Simulation summary

Q: What does PBEsol give for Rh2NiAl in Fm-3m, cubic?
A: The elastic stiffness coefficient c12 is 209.5 GPa, the elastic stiffness coefficient c44 is 143.3 GPa, the maximum site-projected spin moment is 0.838 μB and the Poisson's ratio from the Hill-averaged bulk and shear moduli is 0.361.

Q: What does PBEsol give for Rh2NiGe in Fm-3m, cubic?
A: The elastic stiffness coefficient c12 is 235.5 GPa, the elastic stiffness coefficient c44 is 112.2 GPa, the maximum site-projected spin moment is 0.534 μB and the Poisson's ratio from the Hill-averaged bulk and shear moduli is 0.415.

Task: estimate the PBEsol result for FePtCu2 in P4mm, tetragonal.
Answer: elastic stiffness coefficient c12 104.5 GPa, elastic stiffness coefficient c13 168.8 GPa, elastic stiffness coefficient c33 218.8 GPa, elastic stiffness coefficient c44 120.7 GPa, maximum site-projected spin moment 2.740 μB and Poisson's ratio from the Hill-averaged bulk and shear moduli 0.321

Task: estimate the PBEsol result for NbRhCoGa in F-43m, cubic.
Answer: elastic stiffness coefficient c12 200.6 GPa, elastic stiffness coefficient c44 104.8 GPa, maximum site-projected spin moment 1.374 μB and Poisson's ratio from the Hill-averaged bulk and shear moduli 0.379

Q: What does r2SCAN give for TiRhCoSn in F-43m, cubic (remark: not the ground state)?
A: The elastic stiffness coefficient c12 is 152.2 GPa, the elastic stiffness coefficient c44 is 102.7 GPa, the maximum site-projected spin moment is 1.650 μB and the Poisson's ratio from the Hill-averaged bulk and shear moduli is 0.324.

Q: What does PBEsol give for MnCo3 in P-6m2, hexagonal (remark: doubtful)?
A: The elastic stiffness coefficient c12 is 181.3 GPa, the elastic stiffness coefficient c13 is 113.7 GPa, the elastic stiffness coefficient c33 is 483.0 GPa, the elastic stiffness coefficient c44 is 127.5 GPa, the maximum site-projected spin moment is 1.481 μB and the Poisson's ratio from the Hill-averaged bulk and shear moduli is 0.260.
Measurements on Co0.75Mn0.25 (alloy, Fm-3m) find an ordered moment of 0.6 μB (for Co, average moment).

Task: estimate the PBEsol result for RhNi3 in I4/mmm, tetragonal.
Answer: elastic stiffness coefficient c12 195.7 GPa, elastic stiffness coefficient c13 189.5 GPa, elastic stiffness coefficient c33 335.0 GPa, elastic stiffness coefficient c44 150.7 GPa, maximum site-projected spin moment 0.714 μB and Poisson's ratio from the Hill-averaged bulk and shear moduli 0.299

Q: What does PBEsol give for Ru2CoNi in P-6m2, hexagonal?
A: The elastic stiffness coefficient c12 is 213.4 GPa, the elastic stiffness coefficient c13 is 174.7 GPa, the elastic stiffness coefficient c33 is 511.6 GPa, the elastic stiffness coefficient c44 is 110.9 GPa, the maximum site-projected spin moment is 0.963 μB and the Poisson's ratio from the Hill-averaged bulk and shear moduli is 0.305.